{"formula": "fluorite-type LuH2", "xc": "GGA-PBE", "average DOS within approximately ±0.2 eV of the Fermi level [states/eV per atom]": 0.195, "average Fermi velocity [10⁵ m/s]": 7.170}
{"formula": "TaNbS2Se2", "case": "sheet", "xc": "LDA", "average DOS within approximately ±0.2 eV of the Fermi level [states/eV per atom]": 0.529}
{"formula": "SnVMoSe6", "sg": "P3m1, #156", "xc": "rev-vdW-DF2", "remark": "doubtful", "average DOS within approximately ±0.2 eV of the Fermi level [states/eV per atom]": 0.376, "spin polarization near E_F [%]": 44.89}
{"formula": "RuRhAl2", "sg": "P4/mmm, #123", "case": "-2% uniaxial strain along [110]", "xc": "GGA-PBE", "average DOS within approximately ±0.2 eV of the Fermi level [states/eV per atom]": 0.419, "average Fermi velocity [10⁵ m/s]": 5.394, "energy relative to the unstrained structure [meV per atom]": 4.980, "stress along the uniaxial loading direction (positive for tension) [GPa]": -6.017}
{"formula": "SnReSe4", "sg": "P-3m1, #164", "xc": "LDA", "average DOS within approximately ±0.2 eV of the Fermi level [states/eV per atom]": 0.547, "spin polarization near E_F [%]": 33.97, "maximum local spin moment [μ_B]": 0.670}
{"formula": "VNb2CN2", "sg": "Immm", "xc": "SCAN", "remark": "doubtful", "average DOS within approximately ±0.2 eV of the Fermi level [states/eV per atom]": 0.541}
{"formula": "BiRuO3", "sg": "P4mm", "case": "at 20 GPa", "xc": "LDA", "average DOS within approximately ±0.2 eV of the Fermi level [states/eV per atom]": 0.574}
{"formula": "PtNi2Fe3", "sg": "P3m1, #156", "xc": "r²SCAN", "average DOS within approximately ±0.2 eV of the Fermi level [states/eV per atom]": 0.743, "spin polarization near E_F [%]": -65.86, "maximum local spin moment [μ_B]": 3.055}
{"formula": "IrCuAl3", "sg": "P3m1, #156", "xc": "GGA-PBEsol", "average DOS within approximately ±0.2 eV of the Fermi level [states/eV per atom]": 0.200}
{"formula": "Co", "sg": "Fm-3m", "case": "-2.4% biaxial strain in the (001) plane", "xc": "PW91", "average DOS within approximately ±0.2 eV of the Fermi level [states/eV per atom]": 1.183, "average Fermi velocity [10⁵ m/s]": 3.665, "spin polarization near E_F [%]": -74.09, "maximum local spin moment [μ_B]": 1.716, "experiment": "Co (cubic close-packed (fcc), nanocrystalline, Fm-3m): ordered moment 1.8 μB (film, 21.6 nm, for Co, 300 K, SQUID magnetometry)"}
{"formula": "In3Al2NSb4", "sg": "R3m, #160", "xc": "GGA-PBEsol", "average DOS within approximately ±0.2 eV of the Fermi level [states/eV per atom]": 0.180}
{"formula": "Ca3Zr3Sn2C2", "sg": "P-4m2, #115", "xc": "SCAN", "average DOS within approximately ±0.2 eV of the Fermi level [states/eV per atom]": 0.485}